{"formula": "Sr₃Li₂Zn₂As₄", "sg": "P3̄m1, #164", "xc": "PBEsol", "formation energy [eV atom⁻¹]": -0.84}
{"formula": "LaLi₅", "sg": "F4̄3m, #216", "xc": "PBEsol", "Poisson's ratio from the Hill-averaged bulk and shear moduli": 0.268, "polycrystalline longitudinal sound velocity [km s⁻¹]": 3.838, "isotropic aggregate V_S [km s⁻¹]": 2.160, "Debye temperature (elastic) [K]": 253.3}
{"formula": "Cs4Rb2SbP", "sg": "P-6m2", "xc": "HSE06", "formation energy [eV atom⁻¹]": -0.28}
{"formula": "pyrite-type RuO₂", "xc": "MACE-MPA-0 (machine-learned potential)", "atomic volume [Å³/atom]": 10.0, "experiment": "RuO2 (P42/mnm): volume = 10.46 Å³/atom (diffraction)"}
{"formula": "TaSnSi₆C₄Ge₄", "sg": "Amm2, #38", "xc": "LDA", "N(E) within ~0.4 eV of E_F [states/eV per atom]": 0.302}
{"formula": "SmLiO₂", "sg": "R3̄m, #166", "xc": "PBEsol", "magnetization M [μ_B/atom]": 1.25}
{"formula": "Sn₂TiS₆", "sg": "P3̄1m, #162", "xc": "rev-vdW-DF2", "C44 [GPa]": 10.08, "Poisson's ratio from the Hill-averaged bulk and shear moduli": 0.261}
{"formula": "Pb₄Cd₂O₄BrCl₃", "sg": "P1, #1", "xc": "LDA", "electron band mass [mₑ]": 0.45}